Simulation summary

| Formula | Symmetry | Theory | Lowest direct quasiparticle bandgap at the evGW₀ level [eV] | measured |
|---|---|---|---|---|
| Hf2ON2 | P1 | evGW0 from r2SCAN | 3.57 | - |
| Li2BeCl4 | Pnma | evGW0 from r2SCAN | 9.98 | - |
| RbSiNH4F14 | I-4 | evGW0 from r2SCAN | 11.38 | - |
| diarsenic trioxide (As2O3) | P-421c | evGW0 from r2SCAN | 6.18 | As2O3 (monoclinic, P21/c): band gap = 4.0 eV |
| arsenic(III) telluride (As2Te3) | P21/c | evGW0 from r2SCAN | 1.41 | band gap = 1.0 eV |
| MgPdW2O8 | P42/mmc | evGW0 from r2SCAN | 5.22 | - |
| NaSbTe2 | R-3m | evGW0 from r2SCAN | 1.60 | NaSbTe2 (alloy, Fm-3m): band gap = 0.47 eV |
| Ca2LaYMg2Ta2O12 | P1 | evGW0 from r2SCAN | 7.30 | - |
| germanium diphosphide (GeP2) | Pbam | evGW0 from r2SCAN | 2.15 | - |
| zinc orthosilicate phase II | - | evGW0 from r2SCAN | 6.18 | Zn2SiO4 (willemite, R-3): band gap = 5.4 eV |
| silicon dioxide (SiO2) | Ia-3 | evGW0 from r2SCAN | 10.36 | SiO2 (P42/mnm): optical gap = 8.75 eV (single crystal, 290 K, optical absorption threshold) |